- PtPd₂Te₃Se₃ (P3m1): MACE-MPA-0 (machine-learned potential) volume 23 Å³/atom
- TaNbPd6 (P21/m), at 2 GPa: r²SCAN volume 15 Å³/atom
- K₂PtC₆N₆ (P3̄1m): GGA-PBEsol volume 21 Å³/atom [experiment: volume 21.02 Å³/atom (296 K, diffraction)]
- Ba2LuRuO6 (Fm-3m), started as R-3: HSE (remark: not the ground state) volume 14 Å³/atom [experiment: volume 14.15 Å³/atom (diffraction)]